First-principles data

Task: estimate the PET-OMat-S (machine-learned potential) result for K2PdO2 [Immm].
Answer: V/N 16.9 Å³/atom

Task: estimate the HSE06+BSE result for Mg$_6$SnO$_8$ [Fm$\bar{3}$m, No. 225] (+1.5% biaxial strain in the (001) plane, other dimensions held).
Answer: index of refraction n at a wavelength of 589 nm accounting for electron-hole attraction 1.849

Task: estimate the DFT-HSE06 result for Li2MgI4 [Cmmm].
Answer: calculated minimum direct band gap 4.545 eV

Task: estimate the PET-OMAD-S (machine-learned potential) result for Zr$_3$Ru$_4$Ge$_4$ [Immm, No. 71].
Answer: formation enthalpy -0.65 eV/atom

Task: estimate the PET-OMat-S (machine-learned potential) result for Ti$_4$MoSe$_8$ [C2/m, No. 12].
Answer: K$_0$ 59 GPa

Task: estimate the vdW-DF-C09 result for MgZr4N5 [Immm] (-1.5% biaxial strain in the (001) plane).
Answer: density of states within about 0.2 eV of the Fermi energy 0.241 states/eV per atom

Task: estimate the DFT (LDA) result for SrLaF$_5$ [P4/mmm, No. 123].
Answer: harmonic mean of the directional hole effective masses 2.305 mₑ

Task: estimate the HSEsol result for Ti$_2$WAl$_2$ [C2/m, No. 12] (-1.2% biaxial strain in the (001) plane).
Answer: density of states within about 0.2 eV of the Fermi energy 0.449 states/eV per atom, strain-induced change in total energy 4.366 meV/atom and avg. in-plane stress (+ = tension) -3.981 GPa

Q: What does DD-r2SCANH give for Na$_3$Mn$_2$BiO$_6$ [C2, No. 5]?
A: The calculated minimum direct band gap is 2.708 eV and the highest spin moment of any atom is 3.767 μB.

Task: estimate the rev-vdW-DF2 result for C$_6$H$_{13}$ClN$_2$ [Cmc2$_1$, No. 36] (at 3 GPa).
Answer: V/N 7.0 Å³/atom
In the lab, C6H13ClN2 (Cmc21) at ambient pressure shows a volume of 8.63 Å³/atom (295 K, diffraction).

Q: What does BEEF-vdW give for MnZn2 [Pmn21]?
A: The magnetization M is 0.00 μB/atom.

Task: estimate the PET-OMat-S (machine-learned potential) result for In$_2$Ga$_2$S$_3$Te [Pm, No. 6] (remark: doubtful: it relaxed to a cell whose proportions differ from the given one's by over 8%).
Answer: formation enthalpy -0.44 eV/atom